First-principles data

At the DFT (PBEsol) level, O substituting for S (5-fold site) in Sc3S4 (P-1) (1 in 16) shows a DOS within ~0.4 eV of E<sub>F</sub> of 0.287 states/eV per atom. At the r2SCAN meta-GGA level, AuGa (Pnma, no. 62) shows a DOS within ~0.2 eV of E<sub>F</sub> of 0.218 states/eV per atom. At the r2SCAN+D3(BJ) level, a two-dimensional crystal of Ta<sub>2</sub>WS<sub>5</sub>Se (Cm, no. 8) (1-layer-thick film) (remark: doubtful) shows a vacuum work function of 5.88 eV. At the r2SCAN meta-GGA level, GeSiN2O (Cc) shows a strong-absorption onset (α = 10 μm⁻¹) of 5.851 eV, a reflectivity at 589 nm of 9.546 %, an index of refraction n for 589 nm light of 1.894, a k (589 nm) of 0.000, an index of refraction n for 193 nm light of 2.449 and a k (193 nm) of 0.447. At the r2SCAN meta-GGA level, an AgSn<sub>2</sub>Bi(001) slab (Cmcm, no. 63) (4.3 Å thick film) shows a DOS within ~0.2 eV of E<sub>F</sub> of 0.335 states/eV per atom. According to OFR2, Ti substituting for Si in hexagonal diamond Si (P63/mmc) (1 in 36) has a calculated width of the largest electronic gap close to E<sub>F</sub> of 0.555 eV and a calculated E<sub>gap</sub> (HOMO-LUMO) of 0.555 eV. As measured, undoped Si (4-layer polytype, P63/mmc) has a band gap of 1.2 eV (optical transmission). According to HSE06 hybrid DFT, a Zr<sub>5</sub>Ti<sub>4</sub>Ir<sub>4</sub>(110) slab (I4/m, no. 87) (14.9 Å thick film) has a calculated band gap of 0.00 eV. At the HSE12s level, Sr<sub>4</sub>Ga<sub>12</sub>Al<sub>15</sub>Si (Imm2, no. 44) shows a DOS within ~0.4 eV of E<sub>F</sub> of 0.234 states/eV per atom.